DFT results

When AlMo4Nb [P-3m1] is calculated with DFT-HSE06, the lowest optical phonon at the zone centre (negative if imaginary) is 157.6 cm⁻¹.

We ran HSE06+D3(BJ) on SSe2Te3Zr3 [P1] (remark: doubtful) and found that its calculated smallest direct gap is 1.199 eV.

We ran SevenNet-l3i5 (machine-learned potential) on As4Ga5In2Sb3 [R3m] and found that its elastic constant C44 is 18.39 GPa, its Poisson's ratio (Hill average) is 0.297, its Vickers hardness (empirical estimate) is 3.039 GPa, its longitudinal speed of sound in a polycrystal is 3.638 km/s, its transverse speed of sound in a polycrystal is 1.954 km/s and its elastic Debye temperature is 214.0 K.

When Cd2S3SeZn2 [R3m] is calculated with DFT-PBEsol, the hole mass (harmonic mean over directions) is 0.289 m_e, the shear modulus (Hill average) is 22.70 GPa, the Young's modulus (Hill average) is 61.02 GPa, the elastic constant C11 is 99.35 GPa and the elastic constant C12 is 47.61 GPa.

When PtTe4Ti [P-3m1] is calculated with vdW-DF2, the lowest optical phonon at the zone centre (negative if imaginary) is 18.53 cm⁻¹.

When As4Hg2SiSn [I-4] is calculated with DFT-r2SCAN (remark: without LO-TO splitting), the highest zone-center phonon frequency is 360 cm-1.

We ran DFT-PBEsol on Bi2CaMg2 [P-3m1] (-1.5% equibiaxial strain in (0001)) (remark: without LO-TO splitting) and found that its highest zone-center phonon frequency is 237 cm-1.

When TiCu2Ir [Pmm2] is calculated with MACE-MPA-0 (machine-learned potential), the bulk modulus is 161 GPa.

When HgCdC4N4S4 [I-4] (+3% uniaxial strain along [100]) is calculated with SCAN0, the calculated band gap is 4.41 eV. When unstrained HgCdC4N4S4 (I-4) is measured, the band gap is 3.27 eV.

When AlGa3InSb5 [R3m] is calculated with DFT-PBEsol, the shear modulus (Hill average) is 26.70 GPa, the Young's modulus (Hill average) is 67.89 GPa, the elastic constant C11 is 88.03 GPa, the elastic constant C12 is 32.14 GPa, the elastic constant C13 is 27.02 GPa and the elastic constant C33 is 96.70 GPa.

We ran r2SCAN-L on CdO2Zn [P-4m2] and found that its volume is 14.1 Å³/atom.

When AlP [P42/mnm] is calculated with DFT-r2SCAN, the lowest optical phonon at the zone centre (negative if imaginary) is 53.56 cm⁻¹, the mean lattice thermal conductivity at 300 K is 54.99 W/(m K), the lattice thermal conductivity across the c axis at 300 K is 46.52 W/(m K), the lattice thermal conductivity along the c axis at 300 K is 71.94 W/(m K) and the mean lattice thermal conductivity at 300 K with a single isotope of each element is 54.99 W/(m K). In experiments on AlP (F-43m), the thermal conductivity is 0.9 W/(cm K) (300 K). In experiments on AlP (zincblende, F-43m), the thermal conductivity is 90 W/(m K) (298 K).

When FeIr5 [Cmmm] ([100] axis strained by +2.4%, remaining dimensions unchanged) is calculated with DFT (LDA), the calculated band gap is 0.00 eV.

When Si2TaW [Amm2] is calculated with DFT-HSE06, the bulk modulus is 225 GPa.

We ran DFT-r2SCAN on NaRbS [F-43m] and found that its volume is 32.3 Å³/atom. Experiment gives NaRbS (P4/nmm) a volume of 27.78 Å³/atom (diffraction).

We ran EAM (force field) on Mo2Ti3 [R-3m] and found that its volume is 16.8 Å³/atom.

When Hf2SeTe5Zr [P3m1] (pressure: 8 GPa) is calculated with HSE06+D3(BJ), the calculated band gap is 0.00 eV.

We ran DFT-PBEsol on CdEu10Mg [I4/mmm] and found that its density is 6.562 g/cm³, its mean distance to the nearest neighbour is 3.544 Å, its lattice constant a is 5.394 Å, its lattice constant c is 28.81 Å and its mean distance from the Eu site to its first shell of neighbours is 3.729 Å.

When Cd2MgTe6Zn3 [P3m1] is calculated with GW (G0W0 from r2SCAN), the calculated band gap is 1.99 eV.

We ran PET-MAD-S 1.6 (machine-learned potential) on Al2As3In2P [P3m1] (remark: without LO-TO splitting) and found that its highest zone-center phonon frequency is 426 cm-1.

We ran HSEsol on As4GaIn3 [P2/m] (pressure: 3 GPa) and found that its density of states within about 0.2 eV of the Fermi level is 0.267 states/eV per atom.

We ran SevenNet-0 (machine-learned potential) on InLu3S6 [R3] and found that its lowest optical phonon at the zone centre (negative if imaginary) is 62.64 cm⁻¹.

We ran DFT-HSE06 on AlO4W [C2/m] (strained +1.5% in shear between [100] and [010]) (remark: without LO-TO splitting) and found that its highest zone-center phonon frequency is 909 cm-1.

When As4CaMg5 [P-3m1] (-1.5% equibiaxial strain in (10-10)) is calculated with r2SCAN-L, the energy relative to the unstrained cell is 2.679 meV/atom and the mean in-plane stress, positive in tension is -1.624 GPa.